Q: What does SCAN+rVV10 give for CaAuGa (C2/m, No. 12) (remark: doubtful: it includes the strain energy of another functional's geometry)?
A: The formation energy is -0.9 eV per atom.

Task: estimate the DFT (PBEsol) result for a neutral vacancy on the Sb sublattice in Ag₂SbAlS₄ (P1, No. 1) (32-atom supercell, elemental reference states).
Answer: formation energy 2.2 eV

Task: estimate the hybrid DFT (HSE06) result for the (110) surface of Ta5WRu4 (P4/mmm) (6.8 Å film).
Answer: work function 4.7 eV

Q: What does HSE06+D3 give for Hf₂ZrS₄Te₂ (C2/m, No. 12)?
A: The lattice constant a is 14.84 Å, the lattice constant b is 3.754 Å, the lattice constant c is 8.879 Å, the density is 5.856 g/cm³, the mean distance to the nearest neighbour is 2.604 Å and the β of the conventional cell is 107.6 °.

Task: estimate the hybrid DFT (HSE06) result for ScCrO3 (Pnma) (remark: not the ground state).
Answer: theoretical band gap 4.2 eV

Q: What does DFT (PBEsol) give for Ir on the Zr site in reidite (ZrSiO₄) (site fraction 1/8)?
A: The theoretical widest gap near the Fermi level is 1.841 eV and the theoretical gap between filled and empty levels is 0.160 eV.
Experimentally, undoped ZrSiO4 (amorphous) has a band gap of 6.0 eV.

Task: estimate the PET-MAD-S 1.6 (machine-learned potential) result for LaNbSi₃ (P6₃/mmc, No. 194).
Answer: volume 19 Å³ per atom

Q: What does r²SCAN+rVV10 give for Cd4HgS4Se (Cm)?
A: The theoretical smallest direct gap is 0.918 eV.

Q: What does hybrid DFT (HSE06) give for a thin (110)-oriented layer of Ca₂Pd₂In₃ (ca. 8 Å thick, in the ordered crystal's own setting, outermost Ca sites occupied by Ba)?
A: The work function is 2.3 eV.

Q: What does HSE06+D3(BJ) give for AsP (P3m1, No. 156)?
A: The theoretical band gap is 0.0 eV.
As measured, P0.5As0.5 (alloy, Cmce) has a band gap of 0.26 eV (absorption edge from polarised infrared reflection).

Q: What does DFT (LDA) give for CrGa4 (R-3m)?
A: The density of states within about 0.4 eV of the Fermi level is 0.262 states/eV per atom.

Task: estimate the DFT (LDA) result for Cs₂KRbAs₆ (Fmm2, No. 42).
Answer: volume 34 Å³ per atom

Task: estimate the MACE-MPA-0 (machine-learned potential) result for Fe₃Al₄ (I4/mmm, No. 139).
Answer: volume 13 Å³ per atom

Task: estimate the vdW-DF3-opt2 result for Ti2Co2Al (P4/mbm).
Answer: density of states within about 0.2 eV of the Fermi level 0.818 states/eV per atom

Q: What does HSE06+D3(BJ) give for Sb substituting for Te (next to 3 Ta) in TaW3Se6Te2 (P3m1) (1 in 6)?
A: The substitution energy is 0.4 eV.

Task: estimate the BEEF-vdW result for a neutral Cu interstitial defect in Ga₇P₆As (R3m, No. 160) (42-atom supercell, elemental reference states) (remark: doubtful: it includes the strain energy of another functional's geometry).
Answer: formation energy 2.4 eV